DFT results

Within r2SCAN, Hf4Rh7Sn6 (No. 229) is found to have a volume of 18.1 A^3/atom.
Pa2MgIr2 (P4/mbm) was studied in r2SCAN, where its volume equals 21.1 A^3/atom.
Within r2SCAN, NbV3Ru2 (No. 65) is found to have a volume of 14.0 A^3/atom.
Within r2SCAN, FeB2 (No. 194) is found to have a volume of 7.6 A^3/atom. As measured, FeB2 (P6/mmm) has a volume of 8.12 Å³/atom (diffraction).